H-covered Si(001)-(2×1) whose reaction site has one Ga atom directly underneath, reaction H* + H* → H2(g) (recombinative desorption) at the two atoms of one dimer (Si-H and Si-H), periodic surface cell, 2.36 nm²
functional: rev-vdW-DF2//r2SCAN+rVV10
remark: r2SCAN+rVV10 missed its lab check on barriers
energy barrier: 2.01 eV
reverse barrier from the adsorbed products: 0.69 eV

isolated V⁰–Fe⁰ atom pair, zero of energy at infinitely separated atoms, lowest electronic state obtained
functional: scalar-relativistic PBE0
remark: not checked against measurements
interatomic potential at 0.2 Å: 11046.6 eV
interatomic potential at 0.25 Å: 6732.6 eV
interatomic potential at 0.3 Å: 4304.3 eV
interatomic potential at 0.35 Å: 2893.8 eV
interatomic potential at 0.4 Å: 2040.4 eV
interatomic potential at 0.45 Å: 1486.8 eV

reaction CNH2* → NH2* + C* on Si-terminated HfSi(210) (axes b < c < a)
functional: optB88-vdW//rev-vdW-DF2
remark: the same calculation in rev-vdW-DF2 missed its lab check
Ea from the adsorbed reactant: 1.43 eV

the second intermediate in the aqueous cleavage of the Si-O bond of Si(NH2)(OH)2-OSiH3 (a cluster model of silicon oxynitride) by H3PO4, 3 further explicit waters, etchant at 1 mol/L, associative path; at this point: adduct
functional: ωB97M-V/SMD//B3LYP-D4
Si–O(leaving group) Wiberg bond index: 0.42
net atomic charge of the silicon centre from intrinsic atomic orbitals: 1.87 e
intrinsic atomic orbital (IAO) charge of the departing oxygen: -0.85 e

amorphous In-Zn oxide (In:Zn = 1:1), Zn atom (bonded to 4 O; 3.40 Å from the defect) at an O vacancy (charge 0; the missing O was bonded to 3 In and 1 Zn; nearest metals In at 2.0 Å, In at 2.4 Å, Zn at 2.6 Å, In at 2.8 Å and Zn at 3.4 Å)
functional: LAK on r2SCAN geometries
remark: such values missed their lab check; a learned potential made the glass
nuclear quadrupole coupling constant C_Q of ⁶⁷Zn: -16.1 MHz

gaseous RhCl(CO)3⁻, doublet, anion of: tricarbonylchlororhodium
functional: ωB97X-D3(BJ)
Hirshfeld spin population per carbonyl ligand (minimum value): 0.13
highest Hirshfeld spin population on one carbonyl ligand: 0.21

adsorbed CH₃C on the Si-terminated (112) surface of tetragonal WSi₂, cell cross-section 1.24 nm^2
functional: rev-vdW-DF2
remark: not checked against measurements; the surface itself rearranges
E_form per adsorbate (mean, 5.6 nm⁻², reference states CH₄(g), H₂(g)): 1.64 eV
E_form per adsorbate (mean, 6.4 nm⁻², reference states CH₄(g), H₂(g)): 1.70 eV
E_form per adsorbate (mean, 8.0 nm⁻², reference states CH₄(g), H₂(g)): 1.86 eV
E_form per adsorbate (mean, 8.8 nm⁻², reference states CH₄(g), H₂(g)): 2.02 eV

amorphous In-Ga-Zn oxide (In:Ga:Zn = 3:1:1), O atom (bonded to 1 In and 3 Zn; to 2 In and 2 Zn without the defect; 3.89 Å from the defect) at interstitial H (charge +1; as a hydroxyl; nearest metals Zn at 2.4 Å, Zn at 2.4 Å, In at 2.6 Å, Zn at 2.8 Å and Zn at 2.9 Å)
functional: LAK on r2SCAN geometries
remark: such values missed their lab check; a learned potential made the glass
NQCC C_Q for ¹⁷O: 4.17 MHz

gaseous MoH2Cl2⁻, quartet, anion of: dichlorodihydridomolybdenum
functional: r2SCAN-D4//ωB97X-D3(BJ)
remark: the doublet is spin-contaminated, so the true gap may differ much
doublet–quartet electronic energy gap (ED − EQ): 0.59 eV

tetragonal (P42/nmc) Hf0.5Zr0.5O2 with Sc on 6.25% of the cation sites and compensating vacancies on 1.56% of the O sites, stress-free, one quasi-random Hf15Zr15Sc2O63 cell
functional: r2SCAN+rVV10
Bader charge of Sc (average): 2.13 e
Bader charge of Hf (average): 2.73 e
Bader charge of Zr (average): 2.70 e
Bader charge of O (average): -1.36 e

gaseous Mo(OH)4⁻, anion of: tetrahydroxomolybdenum
functional: ωB97M-V//ωB97X-D3(BJ)
remark: a ground state's spin is unsure
ground-state multiplicity: 4

hydroxylated α-Al2O3(0001), with 15.3 bridging OH per nm², surface Al atom (bonded to 5 O; 1.4 Å below the adsorbate-free surface's top heavy atom) beside intact adsorbed BBr3, coverage 0.73 per nm²
functional: PBEsol ΔSCF on r2SCAN+rVV10 geometries
remark: its lab check passed, but had no case like this; its calibration, in a metal, may not carry over; a bond of the surface opens
Al 2p3/2 binding energy (referenced to the vacuum level of the adsorbate-free surface, calibrated to one measured line): 77.73 eV

β-N₄Si₃, rhodium substituting for silicon, total magnetic moment 3 μB for q = -2 and 2 μB for q = -3, metastable configuration at q = -3
functional: DFT-HSE06
remark: one charge is never the lowest (negative U); such values missed their lab check
reorganisation energy λ for q = -2, starting at the q = -3 equilibrium geometry: 1.34 eV
Huang–Rhys factor S for relaxation in charge state -2 from the geometry of charge state -3: 52
effective phonon energy ħΩ in charge state -2, along the -2/-3 configuration coordinate: 22 meV
reorganisation energy λ for q = -3, starting at the q = -2 equilibrium geometry: 0.70 eV
Huang–Rhys factor S for relaxation in charge state -3 from the geometry of charge state -2: 28
effective phonon energy ħΩ in charge state -3, along the -2/-3 configuration coordinate: 19 meV

bare (0001) face of ruthenium, pentanenitrile adsorbed, simulation cell cross-section 1.01 nm²
functional: transition-state theory on rev-vdW-DF2//r2SCAN+rVV10
remark: this method missed its lab check on desorption
activation energy for molecular desorption from the Arrhenius equation at 250 °C: 2.15 eV
log10 of the first-order rate constant for molecular desorption in s⁻¹ at 150 °C: -6.9
log10 of the first-order rate constant for molecular desorption in s⁻¹ at 250 °C: -1.9
log10 of the first-order rate constant for molecular desorption in s⁻¹ at 350 °C: 1.4
log10 of the first-order rate constant for molecular desorption in s⁻¹ at 450 °C: 3.7

polar orthorhombic (Pca21) HfO₂ with Si on 6.25% of the cation sites, ε_biax = -2%, (001) film, one Hf₃₀Si₂O₆₄ SQS, monodomain, axes: 1 long, 3 along P (P = 0 in fluorite)
functional: DFT-PBEsol
remark: not checked against measurements
clamped-film piezoelectric coefficient d33,f along the film normal: -2.36 pm/V

one Mn atom on a perfect, vacancy-free 1H-MoTe₂ ML sheet (freestanding), at the lowest-energy site
functional: r2SCAN+rVV10
vertical distance from the sheet midplane: 0.00 Å
Mn Bader charge: 0.43 e
Hirshfeld magnetic moment of Mn: 2.63 μB
M_tot: 3 μB
shortest manganese–molybdenum distance: 2.40 Å
shortest manganese–tellurium distance: 2.70 Å

amorphous-phase Ir₈₀C₂₀, quenched from the melt, no thermal motion
functional: r2SCAN + Kubo-Greenwood on PBEsol geometries
remark: this method missed its lab check on glasses; some light atoms bonded to each other; not fully relaxed; a learned potential made the glass
residual resistivity: 117 μΩ-cm

Si₀.₅Ge₀.₅(100)-2×1 capped with one H per dimer atom, etch step H2O2(g) → H2O (near the surface, with no covalent bond to it) + O (on the site's own Si and its neighbour Ge), with the surface's Si-Ge (the named bond) parted (the first reaction of H2O2 near the Si-Ge dimer bond of (*Ge)(*GeH)(*Si)SiH), one Si at the site coordinated before the step to H at 1.49 Å, Si at 2.36 Å and Ge at 2.40 and 2.45 Å, 1.22 nm² simulation cell
functional: r2SCAN+rVV10
remark: one random arrangement of the alloy
O–O distance at the saddle point, bond broken by the reaction: 1.70 Å
lower bound on the imaginary frequency of the transition state: 385 cm⁻¹

gas-phase dissociative electron attachment e⁻ + HNMe2 → CH2NHMe + H⁻, parent molecule: dimethylamine
functional: r2SCAN-D4//ωB97X-D3(BJ)
remark: not checked against measurements
thermodynamic energy threshold E_thr at 0 K: 3.01 eV

bare (100) surface of MgO, etch step HF(g) → F (on 1 Mg) + H (on 1 O) (HF splitting its H-F bond, starting over Mg and O), supercell cross-section 1.41 nm²
functional: r2SCAN+rVV10
remark: not checked against measurements; no saddle was found
reaction barrier relative to the initial structure of the pathway: 0.00 eV

otherwise hydrogen-covered germanium (110) surface, reaction Al(CH3)3(g) → Al(CH3)2* + CH3* (dissociative adsorption) at two bonded surface atoms (bare Ge and bare Ge), periodic surface cell, 1.36 nm²
functional: r2SCAN+rVV10
remark: this method missed its lab check on barriers; the saddle may be that of another motion
forward reaction barrier from the adsorbed state: 0.06 eV
apparent barrier referenced to separated reactants: -0.67 eV
Ea,rev: 1.25 eV
overall reaction barrier, maximum energy rise from any state to a subsequent state: 0.06 eV

substitutional Sn on one Si site 1.9 Å below the Si-terminated PtSi(011) surface, crystal axes b, a, c in order of increasing length
functional: rev-vdW-DF2
remark: this method missed its lab check on pure metals; metastable, as the impurity lies lower away from the site
energy change on replacing one silicon atom with tin (source: solid α-tin, sink: solid silicon): 0.89 eV
segregation energy relative to the equivalent site 5.1 Å below the surface (negative if this site is favored): -0.01 eV

the reaction Al(Me-amd)Cl2* → Al(Me-amd)Cl* + Cl* on Al/Co-terminated CoAl(110), Me-amd: N,N'-dimethylacetamidinate
functional: harmonic transition-state theory on RPBE//rev-vdW-DF2
remark: close to its periodic image, so may depend on the cell's size
log10 of the forward rate coefficient in s⁻¹ at 200 °C: 10.0
log10 of the forward rate coefficient in s⁻¹ at 300 °C: 10.5
log10 of the forward rate coefficient in s⁻¹ at 400 °C: 10.8
lg(k_rev/s⁻¹) at 300 °C, site-normalised, unit coverages: 1.6
log₁₀ of the surface reaction probability per collision from the gas phase at 300 °C: -10.8

gaseous Zr(OH)2, name: dihydroxozirconium
functional: CCSD(T)//ωB97X-D3(BJ)
remark: not checked against measurements
anion VDE: 0.73 eV

rhombohedral Al₄C₃
functional: rev-vdW-DF2
remark: on a k-mesh that can miss the band edges
calculated energy gap: 1.39 eV
experimental value: band gap 2.3 eV (single crystal, optical absorption)

InGaZnO₄ in the amorphous state, O atom (bonded to 2 In, 1 Ga and 1 Zn; 3.84 Å from the defect) at interstitial H (charge +1; as a hydroxyl; nearest metals Ga at 2.4 Å, Zn at 2.5 Å, In at 2.7 Å, Ga at 2.8 Å and In at 3.1 Å)
functional: HSE06 on r2SCAN geometries
remark: such values missed their lab check; a learned potential made the glass
NQCC C_Q for ¹⁷O: -3.51 MHz

gas-phase ion-pair formation e⁻ + Ru(EtCp)Me(CO)2 → RuMe(CO)2⁺ + EtCp⁻ + e⁻
functional: PBE0-D3(BJ)//ωB97X-D3(BJ)
remark: not checked against measurements
thermodynamic energy threshold E_thr at 0 K: 9.68 eV

bare Cu(111), ordered monolayer of the thiol C12H10S (R-SH → RS* + ½ H2, R = biphenyl-4-yl), 5.21 molecules per nm², 2 per cell
functional: rev-vdW-DF2
remark: this kind of calculation missed its lab check; without the metal adatoms that real thiolates bind; such changes were mostly too negative
coating-induced work function change: -1.62 eV

gas-phase dissociative electron attachment e⁻ + BCl(OMe) → BCl + OCH3⁻
functional: PBE0-D3(BJ)//ωB97X-D3(BJ)
remark: not checked against measurements
thermodynamic energy threshold E_thr at 0 K: 2.89 eV

polar orthorhombic (Pca21) HfO2 with W on 6.25% of the cation sites and compensating vacancies on 3.12% of the cation sites, stress-free, one quasi-random Hf29W2O64 cell
functional: DFT-PBEsol
mean static k value at fixed strain: 23.6
long-axis (a) static dielectric constant, strain-clamped: 21.5
εb at fixed strain (static): 24.9
static dielectric constant along the polar c axis at fixed strain: 24.4

Na on Ti's site in amorphous Ti42C17N41, mean over sites
functional: DFT-r2SCAN
remark: not checked against measurements; a learned potential made the glass; only 1 site gave a value; sites were chosen for an easy hop of the host's atom
migration energy for exchange with a neighbouring Ti vacancy: 1.20 eV
activation energy of the vacancy hop relative to that of Ti itself (difference in barriers minus vacancy binding): -0.28 eV

GaP, interstitial aluminum
functional: r2SCAN with HSE06 band edges
remark: a lower state may be missing; an unsure finite-size correction
ZPL energy for electron capture by the +3 charge state: 1.57 eV
reorganization energy for electron capture by the q = +3 defect: 0.07 eV
300 K emission peak width (FWHM) for capture of a CBM electron by the +3 charge state: 0.14 eV